Compound & Symmetry & Method & Remark & Mean atomic volume [Å^3/atom] & observed \\
\hline
Hg4S3Te & Pmn21 & HISS+SOC & - & 27.2 & - \\
CsLaS2O8 & P-3m1 & r2SCAN meta-GGA & - & 20.0 & CsLaS2O8 (P21/c): volume 15.53 Å³/atom (diffraction) \\
TaRh2 & Cmmm & GAM & - & 15.2 & - \\
CsOsF6 & R-3 & r2SCAN+D3(BJ)-ATM & - & 17.4 & - \\
Ga4PN2Sb & Pm & GGA-PBEsol & doubtful: it relaxed to a cell whose proportions differ from the given one's by over 8% & 16.3 & - \\
Sr9PN5 & Cm & r2SCAN meta-GGA & - & 23.3 & - \\
SrHSCl & P63mc & PET-OMat-S (machine-learned potential) & - & 28.8 & - \\
MgNbGa2 & P4/mmm & LAK & - & 17.0 & - \\
ScCuS2 & P3m1 & HSE06 hybrid DFT & - & 18.4 & volume 18.40 Å³/atom (diffraction) \\
Cd2HgMgSSe3 & Pm & PET-OMat-S (machine-learned potential) & - & 28.3 & - \\
BaCa3Al8 & P3m1 & OFR2 & - & 22.0 & - \\
SnPAsO6 & P312 & MACE-MPA-0 (machine-learned potential) & - & 12.1 & - \\